Simulation summary

- monoclinic InGa3P3As in Cm, no. 8: r²SCAN volume 22.1 Å^3/atom
- tetragonal PtCd in P4/mmm, no. 123: r²SCAN calculated band gap Eg 0.00 eV
- monoclinic KRbTl2O2 in Cm, no. 8: r²SCAN volume 24.7 Å^3/atom
- trigonal SrRu2O6 in P-31m, no. 162, -4.5% biaxial strain in the (0001) plane, other dimensions held: GGA-PBEsol lowest ω_opt(Γ) (< 0 if imaginary) 50.68 cm-1
- tetragonal MoB2 in I4_1/amd, no. 141, on the lattice of TaB2: GGA-PBEsol (remark: doubtful) intrinsic resistivity at 300 K 68.2 μΩ-cm; vs experiment: unstrained MoB2 (hexagonal, P6/mmm): resistivity = 45 μΩ cm
- orthorhombic TaTi2MoCo2 in Fmm2, no. 42: SevenNet-l3i5 (machine-learned potential) Hill-averaged shear modulus GH 45.33 GPa, aggregate Young's modulus Y (VRH) 126.5 GPa, ν_VRH 0.395, longitudinal sound velocity vl (polycrystalline) 5.307 km s⁻¹, polycrystalline transverse sound velocity 2.209 km s⁻¹, Debye characteristic temperature from elastic data 304.3 K
- ZrTiNb2N2 in Pm, on the lattice of ZrTiMo2N2: r²SCAN calculated band gap Eg 0.00 eV
- Rb2GaF5 in P4/mmm, on the lattice of K2GaF5: HSE calculated Eg^dir 8.188 eV
- cubic CaTiF6 in Fm-3m, no. 225: GGA-PBEsol volume 17.4 Å^3/atom; vs experiment: CaTiF6 (R-3m): volume = 16.99 Å³/atom (diffraction)
- orthorhombic SrPdAuGe2 in F222, no. 22: r²SCAN unit-cell edge length a 6.336 Å, unit cell dimension b 6.349 Å, unit-cell parameter c 10.24 Å, theoretical density 8.647 g cm⁻³, average distance from each atom to its closest neighbor 2.737 Å, avg. distance from Ge to its 5 NNs 2.578 Å
- tetragonal TaPt in P4/nmm, no. 129: PET-OMat-S (machine-learned potential) B0 226 GPa
- rhombohedral BaIrNiCu in R3m, no. 160, +1.6% biaxial strain in the (0001) plane, other dimensions held: mBEEF density of states N(E) averaged over approximately EF ± 0.2 eV 0.690 states/eV per atom, mean Fermi velocity ⟨vF⟩ 2.410 10⁵ m/s, strain-induced change in total energy 9.771 meV atom⁻¹, average in-plane stress (σxx + σyy)/2 (tensile > 0) 4.601 GPa